DFT results

A neutral I-site vacancy in LaIBr (space group P-6m2) (simulation box of 24 atoms) was studied in DFT (LDA) (remark: doubtful), where its density of electronic states g(E) within roughly 0.4 eV on either side of the Fermi level equals 0.908 states/eV per atom.

SnGe₂Si₉ (space group Cm) was studied in PET-OMat-S (machine-learned potential), where its B0 equals 76 GPa.

Within DFT-PBEsol, a 2D sheet of Nb₄S₄Te₃Se (remark: doubtful) is found to have a work function φ of 5.44 eV.

As measured, InP (F-43m) has a surface energy of 0.86 J/m² (single crystal, (110) face, indentation bend fracture). Within rev-vdW-DF2, a (110) slab of rock-salt InP (space group Fm-3m) (thickness t = 3.9 Å) (remark: doubtful: it includes the strain energy of another functional's geometry) is found to have an E_surf of 0.65 J/m².

NbW₃Te₈ (space group Pm) was studied in DFT (LDA), where its computed energy gap equals 0.00 eV.

In4Al3GaP6As2 (space group Pm) was studied in DFT-PBE, where its mean atomic volume equals 24.2 A^3/atom.

Substitutional Ge on the Al site in AlSb (space group P3m1) (1 of 18 replaced) was studied in DFT-PBE (remark: doubtful), where its net spin magnetic moment per cell equals 0.179 μB and its maximum local spin moment equals 0.017 μB.

A (001) slab of rock-salt CsCl (thickness t = 13.8 Å) was studied in PET-OMAD-S (machine-learned potential), where its E_surf equals 0.08 J/m².

Within DFT (LDA), a (11-20) slab of CoNiGeSi₃ (space group R3m) (thickness t = 3.9 Å) (remark: doubtful: it includes the strain energy of another functional's geometry) is found to have an E_surf of 1.69 J/m².

Mg3Cd2ZnO6 (space group C2/m) was studied in MACE-MPA-0 (machine-learned potential), where its VRH shear modulus G equals 64.16 GPa, its E_VRH equals 166.7 GPa, its largest normal-mode wavenumber at the simulation cell's Brillouin-zone center equals 513.4 1/cm and its energy relative to the composition-weighted average of Mg₅ZnO₆ and Cd₅ZnO₆ in their C2/m forms equals 45.13 meV/atom.

Substitutional Ge on the Ga site (site 3 of 3) in Ga₃AlAs₂P₂ (space group P1) (1 of 12 replaced) was studied in DFT (LDA) (remark: doubtful: it includes the strain energy of another functional's geometry), where its substitution energy E_sub equals 1.57 eV.

Within DFT (LDA), a (10-10) film of CdO (about 12 Å thick, with Ni for the outermost Cd) is found to have a density of electronic states g(E) within roughly 0.2 eV on either side of the Fermi level of 0.450 states/eV per atom, a spin polarisation near the Fermi level of -64.46 % and a maximum local spin moment of 1.238 μB.

Mg₃CdO₄ (space group P3m1) was studied in DFT-PBEsol, where its orientationally averaged effective hole mass (harmonic average) equals 1.147 m_0, its VRH shear modulus G equals 35.83 GPa, its E_VRH equals 97.34 GPa, its largest normal-mode wavenumber at the simulation cell's Brillouin-zone center equals 627.1 1/cm, its polycrystalline Poisson's ratio ν (Hill average) equals 0.358 and its isotropic aggregate VP equals 6.366 km/s.

Within PBE+D3(BJ), VSnS₂Se₂ (space group Pm) is found to have a net spin moment of 0.12 μ_B/atom.

Experimentally, LaAlO3 (R-3c) has a volume of 11.05 Å³/atom (diffraction). Within DFT-PBEsol, rhombohedral LaAlO₃ is found to have a mean atomic volume of 10.8 A^3/atom.

Within PW91, substitutional As on the P site in Al₃PSb₂ (space group Cm) (1 of 5 replaced) (remark: doubtful: it includes the strain energy of another functional's geometry) is found to have a substitution energy E_sub of 0.20 eV.